Calculated properties

At the non-SCC DFTB (tight binding) level, 4H-SiC (space group P63mc) (+2.4% uniaxial strain along [1-100]) shows an energy relative to the unstrained cell of 7.679 meV/atom and a uniaxial stress, positive in tension of 9.162 GPa. According to PBE, ordered Ge0.25Si0.75 (space group R3m) (+4.5% biaxial strain in the (0001) plane, other dimensions held) (remark: without LO-TO splitting) has a highest zone-center phonon frequency of 448 cm-1. As measured, Ge0.25Si0.75 (diamond-type random alloy, Fd-3m) has a highest zone-centre phonon of 502 cm⁻¹ (film, 300 K, Raman scattering). According to PBEsol, Zr5SiN8 (space group I-4) has a volume of 12.9 Å³/atom. According to PET-OMat-S (machine-learned potential), layered perovskite Sr2MoO4 (space group I4/mmm) (-1.2% uniaxial strain along [100]) has a volume of 14.9 Å³/atom. According to PBE, ordered Ge0.75Si0.25 (space group R-3m) (+0.5% biaxial strain in the (0001) plane) (remark: without LO-TO splitting) has a highest zone-center phonon frequency of 449 cm-1. At the PBE+D3 level, Si3C5 (space group P-43m) (-2.25% biaxial strain in the (001) plane, other dimensions held) shows a lowest optical phonon at the zone centre (negative if imaginary) of 388.8 cm⁻¹. At the PBE+D3(BJ) level, ZrS2 (space group P-3m1) shows an energy relative to the P21/c structure of -7.63 meV/atom. At the r2SCAN level, NbAg (space group Pmma) (on the lattice of MoAg) shows a density of states within about 0.2 eV of the Fermi level of 0.531 states/eV per atom and a mean Fermi velocity of 5.076 10⁵ m/s. According to PBE, NiAs-type MoN (space group P63/mmc) (+0.75% biaxial strain in the (10-10) plane) has a density of states within about 0.2 eV of the Fermi level of 0.490 states/eV per atom, a mean Fermi velocity of 6.709 10⁵ m/s, an energy relative to the unstrained cell of 2.430 meV/atom and a mean in-plane stress, positive in tension of 5.304 GPa. At the r2SCAN level, Sr2LaNi4O8 (space group Amm2) shows a net magnetic moment of 0.23 μB/atom. According to WC, FeNiB2 (space group Pmn21) has a calculated band gap of 0.00 eV. At the PBEsol level, a sheet of MgY2H8 shows a calculated band gap of 2.67 eV. According to LDA, AlTaO4 (space group P2/c) has a calculated band gap of 3.58 eV. At the PET-OMat-S (machine-learned potential) level, InGa5P6 (space group P3m1) shows a volume of 21.8 Å³/atom. According to PBE, vacancy-ordered double perovskite Cs2PdCl6 (space group Fm-3m) has a lowest optical phonon at the zone centre (negative if imaginary) of 44.07 cm⁻¹, a mean electronic relative permittivity of 3.130, a long-wavelength refractive index (mean over directions) of 1.769 and a birefringence (extraordinary less ordinary index) of 0.000. According to PBEsol, Cs2Ge2Br3I3 (space group Cm) (-3.6% biaxial strain in the (001) plane, other dimensions held) has a mean distance to the nearest neighbour of 2.908 Å and a longest distance from I to its first shell of neighbours of 2.792 Å. According to PBE, Pb2ZrTiO6 (space group P4/mmm) (remark: doubtful: it includes the strain energy of another functional's geometry) has a formation energy of -2.34 eV/atom. At the PBEsol level, Gd2SiMoO8 (space group I-4) (+1.5% biaxial strain in the (001) plane, other dimensions held) shows a net magnetic moment of 1.17 μB/atom. At the SevenNet-0 (machine-learned potential) level, ordered Hf0.5Zr0.5N (space group P4/mmm) (+2% uniaxial strain along [100]) shows an energy relative to the unstrained cell of 3.366 meV/atom and a uniaxial stress, positive in tension of 4.560 GPa. At the PBEsol level, BiPd (space group P63/mmc) shows a formation energy of -0.26 eV/atom. According to PBE, TiN (+3.6% shear strain between [110] and [001]) has a density of states within about 0.2 eV of the Fermi level of 0.426 states/eV per atom, a mean Fermi velocity of 6.925 10⁵ m/s, an energy relative to the unstrained cell of 6.014 meV/atom and a shear stress of 5.669 GPa. According to r2SCAN, perovskite YGaO3 (space group Pnma) has a volume of 11.0 Å³/atom. According to PBE+D3(BJ), AlBN2 (space group P-6m2) (at 4.5 GPa) has a volume of 10.8 Å³/atom. According to r2SCAN, Pb3HfZr2Se9 (space group P3m1) has a density of 6.275 g/cm³, a mean distance to the nearest neighbour of 2.655 Å, a lattice constant a of 7.407 Å, a lattice constant c of 9.430 Å and a mean distance from the Se site to its first shell of neighbours of 2.715 Å. According to PW91, ordered Na0.75Li0.25Br (space group P-43m) has a formation energy of -1.63 eV/atom. At the PET-OMat-S (machine-learned potential) level, RuNi3N (space group C2/m) shows a formation energy of 0.15 eV/atom. According to LDA, Ru (remark: without LO-TO splitting) has a highest zone-center phonon frequency of 277 cm-1. According to PBEsol, defect chalcopyrite CdGa2S4 (space group I-4) has a bulk modulus of 41 GPa. At the LDA level, In2S3 (space group R-3m) (+0.75% biaxial strain in the (0001) plane) shows a lowest optical phonon at the zone centre (negative if imaginary) of -90.19 cm⁻¹. According to vdW-DF-C09, NbRu (space group P4/mmm) (at 10 GPa) has a mean Fermi velocity of 4.865 10⁵ m/s. According to HSE03, ordered W0.25Mo0.75S2 (space group Cm) has a calculated smallest direct gap of 1.942 eV. According to PBE, hcp Tl (-0.5% biaxial strain in the (0001) plane) (remark: doubtful: the k-mesh, or the interpolation on it, may be too coarse) has a lowest optical phonon at the zone centre (negative if imaginary) of 30.24 cm⁻¹.